1. potassium sodium aluminum selenide (KNaAl2Se4) (C2, #5): r2SCAN high-frequency dielectric constant 4.12
2. calcium cadmium silicide (Ca2Cd5Si) (P4/mmm, #123), wavelength: 532, thickness: 10: PBEsol, from the optical spectrum intraband plasma frequency 6.03 eV
3. MgSnO3 (R3m): r2SCAN magnetic moment per atom 0.00 μ_B/atom
4. potassium indium hydride (KInH3) (Pm-3m, #221): r2SCAN magnetic moment per atom 0.00 μ_B/atom
5. potassium fluoride (KF3) (P4/mbm, #127): r2SCAN magnetic moment per atom 0.00 μ_B/atom
6. ReGa (P63/mmc): r2SCAN formation energy from the elements -0.06 eV per atom
7. cesium hexafluorobromate(V) (CsBrF6) (R-3, #148): r2SCAN frequency of the highest optical mode at q = 0 neglecting LO–TO splitting 558 cm⁻¹, position of the strongest Raman peak between 120 and 400 cm⁻¹ 241 cm⁻¹, Raman scattering efficiency of the strongest peak in the 120–400 cm⁻¹ range 71.4 10⁻⁹ per cm and steradian, total Raman efficiency S_tot in the 120–400 cm⁻¹ window without LO lines 108.1 10⁻⁹ per cm and steradian, area of the dominant Raman band in the 120–400 cm⁻¹ window normalised to the whole-spectrum area 16 % [experiment: highest zone-centre phonon = 562 cm⁻¹ (powder, Raman)]
8. lanthanum lutetium fluoride (LaLuF6) (P-6, #174): DD-r2SCANH with spin-orbit coupling lowest direct band-to-band transition energy minus band gap in DD-r2SCANH 0.09 eV
9. hafnium silicon telluride (HfSiTe) (P4/nmm, #129): PBEsol minimum eigenvalue of the electron-phonon resistivity tensor ρe-ph at 300 K 11.66 μΩ cm, resistivity anisotropy ρ_max/ρ_min 6.93, Ziman resistivity ρe-ph at T = 77 K 2.03 μΩ cm, temperature coefficient of the phonon-limited resistivity at 300 K 0.391 % per K, Drude relaxation time at 300 K 26.6 fs, DFT-PBEsol intraband plasma frequency 3.36 eV
10. HfRhGa intermetallic (P-62m, #189): r2SCAN energy width of the hyperbolic regime 0.00 eV, chroma C* 4, CIELAB L* 76, a* (+ red, − green) -2, b* (yellowness/blueness) -4, plasma energy (minimum over polarisation directions) 2.56 eV
11. TaNb5Te4 (Cmmm): r2SCAN+rVV10 majority-minus-minority spin polarisation of the current 0.0 %, root mean square Fermi velocity 5.49 10⁵ m/s, minimum plasma frequency over all directions 1.46 eV, electron mean free path–resistivity product λρ_0 17.5 10⁻¹⁶ Ω m², ρλ figure of merit along the optimum axis 12.2 10⁻¹⁶ Ω m², worst-axis ρλ product 106.6 10⁻¹⁶ Ω m²
12. NbSeBr (P63mc, #186): r2SCAN largest principal effective mass of holes 1.15 m₀, splitting between the top two valence bands at the VBM 0.56 eV, closest approach in energy of the next band to the lowest conduction band in the vicinity of the CBM 0.45 eV, minimum splitting between the top two valence bands near the VBM 0.25 eV, r2SCAN hole effective mass averaged in the layer plane 1.15 m₀
13. LiTi2MoIn2 intermetallic (P4/mmm, #123): r2SCAN (remark: the magnetic order is undecided) maximum local moment m_max 0.18 μB, saturation magnetisation μ_0M_s 0.03 T, abs(P(EF)) 13 %, FM stabilisation energy against the most favourable competing order 1 meV per magnetic atom
14. rubidium strontium arsenide (RbSrAs) (Pnma, #62): r2SCAN+rVV10 mass per unit volume 3.91 g/cc, E_coh 2.94 eV per atom
15. Pa2Co intermetallic (I4/mcm, #140): r2SCAN formation energy from the elements -0.14 eV per atom
16. lutetium yttrium telluride (LuYTe3) (R-3, #148): r2SCAN+rVV10 mean atomic volume 34.3 Å³/atom
17. niobium gallium carbide (Nb2Ga7C) (R-3m, #166): PBEsol mean atomic volume 16.2 Å³/atom
18. Nd4Cu3Sb4As4 (P-42m, #111): PBEsol, at 300 K with vibrations PBEsol volume at 300 K including vibrational effects 22.63 Å³/atom
19. mercury manganese fluoride (HgMnF6) (R-3, #148): r2SCAN+U magnetic moment per atom 0.38 μ_B/atom
20. CaPd2Zn3 intermetallic (P6/mmm, #191): PBEsol 300 K nanowire resistivity for a square cross section 8 nm on a side 14.0 μΩ cm
21. lithium lead indium selenide (LiPb3InSe5) (Cm, #8): r2SCAN+rVV10 mean atomic volume 26.2 Å³/atom
22. MgPtSn (P-62m): r2SCAN formation energy from the elements -0.65 eV per atom
23. thallium copper telluride (TlCu3Te3) (P63/m, #176): r2SCAN+rVV10 mass per unit volume 8.22 g/cc, E_hull (compound itself excluded from the hull) 93 meV/atom, E_coh 3.24 eV per atom, density of states at the Fermi level 0.72 per eV per atom
24. bismuth orthoniobate (BiNbO4) (C2/c, #15): HSE06 theoretical E_gap 3.68 eV [experiment: BiNbO4 (phase not stated): band gap = 3.5 eV]